First-principles data

[DFT (r2SCAN)] monoclinic Co2NiP6Si3 (C2, No. 5): min. optical phonon freq. at Γ (imag. as negative) = 70.64 cm⁻¹
[hybrid DFT (HSE06)] tetragonal B2InSb4Sc (I-42m, No. 121) (remark: doubtful): computed E_g (direct) = 0.279 eV
[hybrid DFT (HSE06)] rhombohedral IrLa6O12 (R-3, No. 148), +2.4% [0001] uniaxial strain, lateral dimensions fixed (remark: without LO-TO splitting): maximum zone-center phonon frequency (no LO-TO splitting) = 683 cm⁻¹
[DFT (r2SCAN)] rhombohedral GeNi2Y (R-3m, No. 166): mass per unit volume = 7.024 g/cc, average nearest-neighbor distance ⟨d_NN⟩ = 2.482 Å, lattice parameter along the a axis = 4.045 Å, cell parameter along the c axis = 13.96 Å, mean Ge-site bond distance (CN = 6) = 2.380 Å
[MACE-MPA-0 (machine-learned potential)] hexagonal Ag3Ti (P63/mmc, No. 194), (0001) plane strained biaxially by +2%: min. optical phonon freq. at Γ (imag. as negative) = 48.22 cm⁻¹
[DFT (LDA)] orthorhombic HfPt2V (Imma, No. 74): D(E) averaged from about 0.4 eV below to about 0.4 eV above E_F = 0.790 states/eV per atom
[PBEsol+SOC] tetragonal LuPd2Si2 (I4/mmm, No. 139) (remark: doubtful: it includes the strain energy of another functional's geometry): formation energy from the elements = -0.9 eV atom⁻¹
[DFT (PBEsol)] trigonal AsIn6P3Sb2 (P3m1, No. 156), -0.5% uniaxial strain parallel to [1-100]: cell volume per atom = 29 Å³/atom
[DFT (r2SCAN)] orthorhombic BiFe2O8Sb (Immm, No. 71), +0.8% uniaxial strain parallel to [100]: largest atomic spin magnetic moment = 4.050 μ_B, strain energy = 0.657 meV/atom, uniaxial normal stress (compression negative) = 2.263 GPa
[GW (G0W0@PBE)] orthorhombic CdP2, -1% uniaxial strain parallel to [010]: computed bandgap energy = 2.0 eV [expt.: unstrained CdP2 (phase not stated): band gap 2.02 eV]
[AM05] cubic Ag2CaIn (Fm-3m, No. 225) (remark: doubtful): mean Fermi velocity ⟨v_F⟩ = 8.000 10⁵ m/s
[PET-MAD-S 1.6 (machine-learned potential)] rhombohedral Nb2O6TaW (R3, No. 146): cell volume per atom = 11 Å³/atom
[hybrid DFT (HSE06)] cubic CoMn7 (Fm-3m, No. 225) (remark: doubtful): net spin moment = 3.9 μ_B/atom
[rMS-RPBEl] tetragonal Cu2S4SiSn (I-42m, No. 121): computed E_g (direct) = 0.943 eV
[hybrid DFT (HSE06)] CdZnS2 (P3m1), -1% biaxial strain in the (0001) plane: computed E_g (direct) = 2.300 eV
[hybrid DFT (HSE06)] tetragonal InO4V (I41/a, No. 88): cell volume per atom = 11 Å³/atom [expt.: InO4V (Cmcm): volume 13.53 Å³/atom (diffraction)]
[SevenNet-l3i5 (machine-learned potential)] orthorhombic Mg3PbSeTe3 (Pmm2, No. 25): cell volume per atom = 36 Å³/atom
[optB88-vdW] LiThNS (R-3m): directional harmonic mean hole mass ⟨1/m_h*⟩⁻¹ = 1.093 m₀
[DFT (r2SCAN)] tetragonal Ag2Cs2SeTe (P4mm, No. 99): mass per unit volume = 5.708 g/cc, average nearest-neighbor distance ⟨d_NN⟩ = 3.148 Å, lattice parameter along the a axis = 4.886 Å, cell parameter along the c axis = 8.384 Å, mean Ag-site bond distance (CN = 4) = 2.885 Å
[DFT (r2SCAN)] orthorhombic Al4CuIrTa4 (Amm2, No. 38): min. optical phonon freq. at Γ (imag. as negative) = 88.59 cm⁻¹
[DFT (PBEsol)] Na2CaPbBr6 (R3) (remark: without LO-TO splitting): maximum zone-center phonon frequency (no LO-TO splitting) = 185 cm⁻¹
[DFT (PBEsol)] orthorhombic Co2N (Pnnm, No. 58), +5.4% shear deformation between [010] and [100] (remark: without LO-TO splitting): maximum zone-center phonon frequency (no LO-TO splitting) = 730 cm⁻¹
[DFT (PBEsol)] rhombohedral Ag2CsF6Rh (R-3, No. 148) (remark: without LO-TO splitting): maximum zone-center phonon frequency (no LO-TO splitting) = 499 cm⁻¹
[DFT (r2SCAN)] cubic TiV4W (F-43m, No. 216), (001) plane strained biaxially by -2%: cell volume per atom = 14 Å³/atom
[BEEF-vdW] tetragonal Cd3CuPt4 (I4/mmm, No. 139): computed bandgap energy = 0.0 eV
[DFT (r2SCAN)] tetragonal Al3CdRu2 (P4/mmm, No. 123): computed bandgap energy = 0.0 eV
[BEEF-vdW] trigonal ordered Mg0.5Cd0.5S (P3m1, No. 156), -3% [1-100] uniaxial strain, lateral dimensions fixed: computed bandgap energy = 2.0 eV
[DFT (PBEsol)] monoclinic IrO4Tl4 (C2/m, No. 12): min. optical phonon freq. at Γ (imag. as negative) = 43.36 cm⁻¹
[HSEsol] TaNb2Mo3 (Cmmm): D(E) averaged from about 0.2 eV below to about 0.2 eV above E_F = 0.541 states/eV per atom
[DFT (r2SCAN)] zinc-blende BP: static k value = 9 [expt.: static permittivity 11 (zincblende, 300 K)]
[vdW-DF2] monoclinic BiO4Ta (C2, No. 5): computed E_g (direct) = 2.766 eV [expt.: BiO4Ta (P-1): band gap 2.77 eV (powder, UV-visible diffuse reflectance)]
[DFT (PBEsol)] trigonal Ca3S5Se3Zn5 (P3m1, No. 156): min. optical phonon freq. at Γ (imag. as negative) = -27.74 cm⁻¹